Computed values

[PET-OMAD-S (machine-learned potential)] K4ZnBiAs (space group R3m), -1% biaxial strain in the (10-10) plane: average volume per atom = 39 Å³ per atom
[PBEsol] NiAs-type MnSb: net magnetic moment μ = 1.6 Bohr magnetons per atom; vs observed: saturation moment per atom 1.75 μB (NiAs type, extrapolated to 0 K)
[LDA] 9R Cu: average volume per atom = 11 Å³ per atom; vs observed: Cu (Fm-3m): volume 11.79 Å³/atom (293 K, diffraction)
[PET-OMAD-S (machine-learned potential)] Zr3P2S3 (space group P-62m), -1.5% uniaxial strain along [0001]: total energy per atom referenced to zero strain = 1.832 meV/atom, uniaxial stress (tension positive) = -2.030 GPa
[PBEsol] Fe3Ni3Si2 (space group Pmmm): net magnetic moment μ = 0.8 Bohr magnetons per atom
[CHGNet 0.3.0 (machine-learned potential)] CoAl3 (space group Pm-3m), +3% uniaxial strain along [111], other dimensions held: total energy per atom referenced to zero strain = 6.139 meV/atom, uniaxial stress (tension positive) = 4.209 GPa
[MACE-MPA-0 (machine-learned potential)] LiMgSn (space group P63/mmc) (remark: without LO-TO splitting): highest phonon wavenumber at q = 0 (without LO–TO splitting) = 272 1/cm
[PBEsol] Hg3S2Se (space group Cc): average volume per atom = 26 Å³ per atom
[PBE] chalcopyrite CuGaTe2, -1.6% biaxial strain in the (001) plane (remark: without LO-TO splitting): highest phonon wavenumber at q = 0 (without LO–TO splitting) = 200 1/cm
[PET-OMat-S (machine-learned potential)] Cu5Cl4Br (space group I4/mmm): heat of formation = -0.3 eV/atom
[PBEsol] HfTiO4 (space group I-4m2), +1% biaxial strain in the (001) plane: lowest q = 0 optical phonon frequency ν_opt (minus sign if imaginary) = -146.8 1/cm, mean clamped-ion dielectric constant = 5.441, static refractive index n(0) averaged over directions = 2.333, linear birefringence (e-ray index minus o-ray index) = -0.141; vs observed: HfTiO4 (orthorhombic, Pbcn): refractive index 2.2 (film, at 550 nm, annealed, XPS Hf:Ti 0.38:0.62)
[PBEsol] In2NAs (space group R3m), +2% uniaxial strain along [0001]: calculated Eg = 0.0 eV